Simulation summary

* trigonal LaH<sub>2</sub>I (P-3m1, trigonal): rVV10 direction-averaged hole mass m<sub>h</sub> (harmonic mean) 2.729 mₑ
* orthorhombic SrCa<sub>2</sub>ZnN (Pmmm, orthorhombic), Na-for-Sr substitution (Na<sub>Sr</sub>), 1 in 6: optB88-vdW electronic density of states near the Fermi level (within about 0.4 eV) 0.686 states/eV per atom
* monoclinic Ga<sub>5</sub>Al<sub>7</sub> (C2/m, monoclinic), (100) face, 13.1 Å film: r2SCAN+D4+SOC (remark: doubtful: it includes the strain energy of another functional's geometry) surface formation energy 0.85 J/m²
* cubic MnIrCoAl (F-43m, cubic): DFT (LDA) computed band gap 0.00 eV
* CaTi2WO8 (C2/m): optB86b-vdW (remark: doubtful: it includes the strain energy of another functional's geometry) enthalpy of formation -2.96 eV atom⁻¹
* tetragonal Cs<sub>2</sub>MgCl<sub>4</sub> (I4/mmm, tetragonal), (100) face, 5.1 Å film: hybrid DFT (HSE06) computed minimum direct energy gap 5.927 eV
* orthorhombic BaScAgS<sub>2</sub>Se (Cmcm, orthorhombic), (110) face, 7.7 Å film: DFT-PBEsol computed minimum direct energy gap 1.831 eV
* Fe4Co3 (R-3m): PET-OMat-S (machine-learned potential) mean atomic volume 11.5 Å³ per atom
* orthorhombic HfCrSi (Pnma, orthorhombic), (001) face, 11.7 Å film: DFT (r2SCAN) surface formation energy 2.72 J/m²
* triclinic As<sub>2</sub>OS<sub>2</sub> (P1, triclinic), neutral O monovacancy (V<sub>O</sub>) (site 2 of 2), 30-atom cell, from the pure elements: r2SCAN+rVV10 ΔE<sub>f</sub> 2.78 eV
* rhombohedral HfTa<sub>2</sub>MoC<sub>3</sub> (R3m, rhombohedral): OFR2 electronic density of states near the Fermi level (within about 0.2 eV) 0.201 states/eV per atom
* orthorhombic SrMg<sub>5</sub>In<sub>2</sub> (Immm, orthorhombic): optB86b-vdW electronic density of states near the Fermi level (within about 0.2 eV) 0.406 states/eV per atom
* trigonal HfZrSbAs (P-3m1, trigonal), neutral Hf-on-Sb antisite (Hf<sub>Sb</sub>), 32-atom cell, from the pure elements: hybrid DFT (HSE06) (remark: doubtful: it includes the strain energy of another functional's geometry) ΔE<sub>f</sub> 5.33 eV
* triclinic BaSnNb<sub>2</sub>O<sub>8</sub> (P-1, triclinic), neutral Nb monovacancy (V<sub>Nb</sub>), 36-atom cell: BLYP net magnetic moment of the simulation cell (spin only) 1 Bohr magnetons, largest atomic spin magnetic moment 0.376 Bohr magnetons
* trigonal BaSrMgH<sub>6</sub> (P3m1, trigonal): r2SCAN+D3(BJ) enthalpy of formation -0.58 eV atom⁻¹
* monoclinic Ba<sub>6</sub>PtAs<sub>2</sub> (C2/m, monoclinic): DFT-PBEsol electronic density of states near the Fermi level (within about 0.2 eV) 0.657 states/eV per atom, polycrystalline shear modulus in the Voigt-Reuss-Hill approximation 5.44 GPa, VRH-averaged elastic modulus E 14.30 GPa, Poisson's ratio (Hill) 0.314, v<sub>L</sub> (polycrystal) 2.112 km/s, polycrystalline transverse sound velocity 1.100 km/s
* TiTaMoIr (F-43m), (110) surface, 4.4 Å film: hybrid DFT (HSE06) electronic density of states near the Fermi level (within about 0.2 eV) 0.558 states/eV per atom
* scheelite-type RbO<sub>4</sub>I, (001) face, 12.9 Å film: hybrid DFT (HSE06) electron affinity 4.21 eV
* rhombohedral Pt<sub>2</sub>Cu<sub>4</sub>Al<sub>9</sub> (R3, rhombohedral), neutral Al monovacancy (V<sub>Al</sub>) (site 5 of 5), 30-atom cell, from the pure elements: hybrid DFT (HSE06) (remark: doubtful: it includes the strain energy of another functional's geometry) ΔE<sub>f</sub> 1.30 eV
* monoclinic TaW<sub>2</sub>MoAs<sub>6</sub> (Cm, monoclinic), neutral Ta-on-As antisite (Ta<sub>As</sub>) (next to 1 As, 1 Mo, 2 Ta and 1 W), 30-atom cell: HISS electronic density of states near the Fermi level (within about 0.4 eV) 0.256 states/eV per atom
* Ga4AsP2Bi (P-42m): hybrid DFT (HSE06) mean atomic volume 23.5 Å³ per atom
* TaNb3Pt8 (Immm): hybrid DFT (HSE06) (remark: doubtful: it includes the strain energy of another functional's geometry) enthalpy of formation -0.87 eV atom⁻¹
* orthorhombic HfZr<sub>3</sub>N<sub>2</sub> (Amm2, orthorhombic), (010) face, 3.8 Å film: hybrid DFT (HSE06) computed band gap 0.00 eV
* tetragonal antiperovskite Li<sub>2</sub>HOCl: HSE06+D3(BJ) computed width of the largest electronic gap close to E<sub>F</sub> 7.080 eV, computed E<sub>gap</sub> (HOMO-LUMO) 7.080 eV
* tetragonal MoCr<sub>4</sub> (I4/m, tetragonal), (100) face, 12.9 Å film: DFT-PBEsol work function Φ 4.46 eV
* Y2IrNi3 (R-3m), Au substituting for Ir, 1 in 4: hybrid DFT (HSE06) (remark: doubtful: it includes the strain energy of another functional's geometry) ΔE<sub>sub</sub> 0.35 eV
* beta-RbCrCl<sub>3</sub> (C2/m, monoclinic), (110) face, 12.0 Å film: hybrid DFT (HSE06) (remark: not the ground state) mean nearest-neighbor separation 2.573 Å, vertical distance between the film's topmost and bottommost nuclei 9.816 Å, shortest nearest-neighbor distance 2.387 Å
* orthorhombic Y<sub>3</sub>Cu<sub>2</sub> (Cmmm, orthorhombic), (110) face, 8.5 Å film: hybrid DFT (HSE06) computed band gap 0.00 eV
* tetragonal TiAlN (I-4m2, tetragonal), neutral Ti-on-Al antisite (Ti<sub>Al</sub>), 30-atom cell, from the pure elements: DFT-PBEsol ΔE<sub>f</sub> -1.94 eV
* orthorhombic TaPt (Pmma, orthorhombic): DFT (r2SCAN) enthalpy of formation -0.69 eV atom⁻¹
* tetragonal Pb<sub>2</sub>SeTe (P4/nmm, tetragonal), (001) face, 12.6 Å film: DFT (r2SCAN) computed band gap 0.90 eV; vs observed: bulk PbSe0.5Te0.5 (alloy, Fm-3m): band gap = 0.3 eV (300 K, optical gap)
* cubic HfPtNiIn (F-43m, cubic): DFT (r2SCAN) mean atomic volume 16.6 Å³ per atom